First-principles data

trigonal VSiC2 (#156), +1% strain along [11-20], no Poisson relaxation / LDA / density of electronic states g(E) within roughly 0.4 eV on either side of the Fermi level: 0.403 states/eV per atom
tetragonal TaW6Co (#123), at the lattice parameters of TaW6Mo / HSE12s / density of electronic states g(E) within roughly 0.2 eV on either side of the Fermi level: 0.374 states/eV per atom / spin polarisation near the Fermi level: 11.72 % / largest local magnetic moment (spin contribution): 2.186 Bohr magnetons
tetragonal CaInAlSe4 (#82), under biaxial strain of -2% in the (100) plane / OFR2 / average volume per atom: 27.0 Å³/atom
triclinic C10H14O4Pt (#2), under biaxial strain of +1% in the (001) plane / r2SCAN+rVV10 / longest Pt bond length in the first coordination shell: 1.987 Å / out-of-plane strain normal to (001): -0.662 %
cubic CrIr7 (#225) / GGA-PBEsol / elastic tensor component C44: 274.6 GPa / largest local magnetic moment (spin contribution): 1.804 Bohr magnetons / MCA energy (positive for easy-axis anisotropy): 0.000 meV per atom / MCA energy density (+ easy axis, − easy plane): 0.000 MJ/m³ / orbital part of the moment on the most strongly magnetic element: 0.073 Bohr magnetons / ν (Hill average): 0.232
pyrite-type PbO2, uniaxially strained by +2% along [111] / r²SCAN / average volume per atom: 13.1 Å³/atom; vs experimental value: unstrained PbO2 (P42/mnm): volume 13.87 Å³/atom (diffraction)
orthorhombic W4Pd (#69) / MACE-MPA-0 (machine-learned potential) / bulk elastic modulus: 308 GPa
monoclinic C4H4I2HgN2 (#15) / PBEsol+D3(BJ) / computed Eg: 1.42 eV
YAg4In (Cmmm) / GGA-PBEsol / formation enthalpy: -0.20 eV/atom
hexagonal Cr2GaN (#194) / r²SCAN / formation enthalpy: -0.39 eV/atom
orthorhombic AuZn5 (#65) / GGA-PBEsol / average volume per atom: 14.4 Å³/atom
monoclinic GaBi5 (#15), at a pressure of 6 GPa / rev-vdW-DF2 / lattice parameter along the a axis: 9.814 Å / unit-cell edge length b: 12.38 Å / lattice constant c: 6.321 Å / theoretical density: 11.23 g cm⁻³ / ⟨dNN⟩: 3.079 Å